compound, symmetry, case, theory, remark, result, observed
BaMg₃GeN₄, "Cm, No. 8", -, r2SCANh, -, net magnetization 0.00 μB per atom, -
tetragonal spinel copper(II) chromite, -, -, r2SCAN+U, without scattering by spins, "r2SCAN+U phonon thermal conductivity in the a direction at 300 K from Boltzmann transport theory 7.01 W/m·K; lattice thermal conductivity along the b axis at 300 K (BTE, r2SCAN+U) 7.01 W/m·K; c-axis lattice thermal conductivity at 300 K from the Boltzmann transport equation with r2SCAN+U 6.13 W/m·K; lattice thermal conductivity along the most conductive direction at 300 K (BTE, r2SCAN+U) 7.01 W/m·K; directionally averaged isotopically pure lattice thermal conductivity κ_lat at 300 K from the Boltzmann transport equation with r²SCAN+U 6.75 W/m·K", -
MgZr2N3, Immm, -, r2SCAN, -, "width of the transparency window above the lowest plasmon 0.68 eV; hyperbolic window width ΔE 0.74 eV; metric chroma (C*) 26; CIELAB lightness 52; a* (+ red, − green) 26; b* component in CIE L*a*b* color space 5", -
Sm2Cr2Fe15, R-3m, -, r2SCAN, -, V/N 13.9 Å3/atom, -
Ti3O, P-31c, -, r2SCAN, -, formation energy -1.52 eV atom⁻¹, -
cubic distrontium silicide, "Fm-3m, No. 225", -, r2SCAN, -, formation energy -0.46 eV atom⁻¹, "Sr2Si (Pnma): formation enthalpy = -119.1 kJ/mol (powder, 298 K, Knudsen effusion mass spectrometry and weight loss)"
Sr3CaPd, Cm, -, r2SCAN, -, net magnetization 0.00 μB per atom, -
AgMgGaSe₃, "Cm, No. 8", -, DD-r2SCANH with spin-orbit coupling, -, "DD-r²SCANH direct–fundamental gap difference E_g,dir − E_g 0.05 eV", -
CaZn₂O₃, "Immm, No. 71", -, HSE06, -, computed VBM–CBM gap 2.95 eV, -
V₆Mo₅Ir, "Immm, No. 71", (112) slab, r2SCAN, -, surface energy σ 3.26 J m-2, -
praseodymium oxysulfide, "P-3m1, No. 164", -, G0W0 from r2SCAN, 4f levels left out, "computed E_g^dir (G0W0, no excitonic effects) 5.05 eV", -
Sr4Ga3Ge, Pmm2, -, r2SCAN, -, "relative spread of the superconducting gap over the Fermi surface (r2SCAN, with any SOC correction) 93 %; intrinsic London penetration depth from r²SCAN, with any correction for spin-orbit coupling 106 nm; ξ_clean (r²SCAN, incl. spin-orbit coupling correction, if any) 321 nm; λ_ep⟨(ħω)²⟩ in r²SCAN, including any correction for spin–orbit coupling 73 meV²; logarithmic average phonon frequency ω_log in r2SCAN, including any spin-orbit correction 10.2 meV", -
AgC₂O₂, "P2₁/c, No. 14", -, r2SCAN+rVV10, -, shear elastic modulus 12 GPa; Young's modulus 32 GPa, -
ilmenite-type magnesium metastannate, "R-3, No. 148", -, "Meep, on r2SCAN with the gap of HSE06", -, extinction ratio of the wire grid at 248 nm 2.3 dB; 248 nm transmittance as a wire-grid polarizer 90 %, -
double perovskite La₂MgGeO₆, -, -, r2SCAN, -, "BTE-calculated LTC along the a axis at 300 K using r2SCAN 2.82 W/m·K; κ_lat,b (300 K, BTE, r2SCAN) 2.82 W/m·K; κ_ph ∥ c (300 K, BTE, r2SCAN) 3.90 W/m·K; κ-weighted median phonon MFP (r2SCAN, BTE, 300 K) 8.0 nm; r2SCAN-BTE orientationally averaged lattice thermal conductivity at 300 K in the isotopically pure limit 3.21 W/m·K; four-phonon contribution to the total scattering rate of heat-carrying phonons at 300 K (BTE, r2SCAN) 14.8 %", -
calcium ferrate(VI), "P2/c, No. 13", -, HSE06, -, computed VBM–CBM gap 2.12 eV, -
Y3Ni3Sb4, I-43d, -, PBEsol, -, density 7.54 g cm⁻³; decomposition energy ΔE_d (compound minus competing phases) 13 meV atom⁻¹; D(E_F) 0.53 per eV per atom, -
Mg₂SnGeAs₄, "I-4, No. 82", -, perturbation theory (r2SCAN), -, ε_∞ (AMSET input) 9.9, -
β-Ga2Se3, Cc, -, r2SCANh, -, formation energy -0.74 eV atom⁻¹, "Ga2Se3 (cubic, F-43m): formation enthalpy = -408.8 kJ/mol, or -0.8474 eV/atom (298 K)"
NdHBr2, P63/mmc, -, r2SCAN+rVV10, -, V/N 24.0 Å3/atom, -
sodium gallate, "R-3m, No. 166", -, r2SCANh, -, net magnetization 0.00 μB per atom, -
InAlSb₂, "P-4m2, No. 115", -, r2SCAN, -, "BTE-calculated LTC along the a axis at 300 K using r2SCAN 18.45 W/m·K; κ_lat,b (300 K, BTE, r2SCAN) 18.45 W/m·K; κ_ph ∥ c (300 K, BTE, r2SCAN) 14.25 W/m·K; κ-weighted median phonon MFP (r2SCAN, BTE, 300 K) 227.2 nm; r2SCAN-BTE orientationally averaged lattice thermal conductivity at 300 K in the isotopically pure limit 17.19 W/m·K; four-phonon contribution to the total scattering rate of heat-carrying phonons at 300 K (BTE, r2SCAN) 15.8 %", -
FeRh5Ga4, P4/mmm, -, r2SCAN, -, maximum local magnetic moment 3.40 μ_B; magnetization 0.00 T; abs(P(E_F)) 0.00 %; energy of the lowest non-ferromagnetic order relative to the ferromagnetic state -6 meV per magnetic atom, -
La₂Pd₂O₇, "Fd-3m, No. 227", temperature: 300, HSE06, -, "κ_ph at 300 K along the most thermally conductive direction, from the BTE at the HSE06 level 9.12 W/m·K; average isotopically pure lattice thermal conductivity at 300 K (BTE, HSE06) 9.20 W/m·K; four-phonon scattering fraction for heat-carrying phonons at 300 K (BTE, HSE06) 11.7 %; phonon mean-free-path at a normalised accumulated thermal conductivity of 0.5 at 300 K (Peierls–Boltzmann equation, HSE06) 76.4 nm; aa component of the lattice thermal conductivity tensor at 300 K (phonon Boltzmann equation, DFT-HSE06) 9.12 W/m·K; lattice contribution to the thermal conductivity along b at 300 K (Boltzmann transport, HSE06 hybrid functional) 9.12 W/m·K", -
Mg₅Ag₂, "Ibam, No. 72", -, r2SCAN, -, "ω_p,mid/ω_p,max (principal values) 0.94; flat-surface absorptance averaged over the solar spectrum 16 %; luminous transmittance in daylight (10 nm film) 25 %; plasmonic FOM (−Re ε/Im ε) at 633 nm 1.73; reflectance at 633 nm 83 %; variation of reflectance R with polarisation at 633 nm 2 points", -
calcium, "Im-3m, No. 229", (110) slab, r2SCAN, -, surface energy σ 0.50 J m-2, -
Hf₆NiSb₂, "P-62m, No. 189", "(21-30) slab, non-spin-polarized", r2SCAN, -, surface energy σ 1.83 J m-2, -
gittinsite (CaZrSi₂O₇), -, -, DD-r2SCANH with spin-orbit coupling, -, computed VBM–CBM gap 8.36 eV, -
Ag₂CdGeTe₃S, "Cm, No. 8", -, r2SCAN, -, electron-phonon coupling strength calculated with r2SCAN at a hole concentration of 0.05 per atom 0.221; logarithmic average frequency of the Eliashberg function α²F(ω) from r2SCAN with 0.05 doped holes per atom 6.3 meV; superconducting T_c from an anisotropic r2SCAN calculation at a hole concentration of 0.05 per atom 0.0 K; r2SCAN superconducting transition temperature at a doping of 0.05 holes per atom 0.0 K, -
Zr₄Se, "P2/c, No. 13", -, "r2SCAN, intrinsic part, bands filled at 300 K", -, r2SCAN spin Hall conductivity with spin polarization parallel to the spin current 40 ħ/e S/cm; r2SCAN SHC -56 ħ/e S/cm, -
zinc pyroarsenate, "C2/m, No. 12", -, r2SCAN, -, formation energy -1.47 eV atom⁻¹, -
Y2TeS2, P-3m1, (01-11) surface, r2SCAN+rVV10, -, surface energy σ 0.61 J m-2, -